Calculated properties

La7Pd3 (P63mc), (21-31) surface by r2SCAN meta-GGA → γ_surf 0.9 J/m²
PbSn₂Te₃ (lead tin telluride) (P3̄m1) by r²SCAN+rVV10 → mass per unit volume 7.06 g cm⁻³, ΔE vs. competing phases 2 meV/atom, cohesive energy of the solid 3.27 eV/atom
La₂O₉Si₃ (P1̄) by r2SCAN meta-GGA → mass per unit volume 3.90 g cm⁻³, ΔE vs. competing phases 139 meV/atom, cohesive energy of the solid 6.64 eV/atom
Pt₅Se₄ (platinum selenide) (P2₁/c) by r2SCAN meta-GGA → volume per atom 19 Å³ per atom [experiment: volume = 18.35 Å³/atom (diffraction)]
Sc2InSe (P63/mmc) by r²SCAN+rVV10 → mass per unit volume 5.29 g cm⁻³, ΔE vs. competing phases 68 meV/atom, cohesive energy of the solid 4.60 eV/atom, total density of states (TDOS) at E_F 0.60 per eV per atom
Mg₂Ir₅BeB₂ (magnesium iridium beryllium boride) (P4/mbm) by r2SCAN meta-GGA → volume per atom 12 Å³ per atom
(101̄1)-oriented O₆Sc₂Te surface (P321) by r2SCAN meta-GGA → γ_surf 1.4 J/m²
wolframite-type MnMoO₄ by r2SCAN meta-GGA → surface energy γ of the lowest-energy face in its most stable termination 0.51 J/m²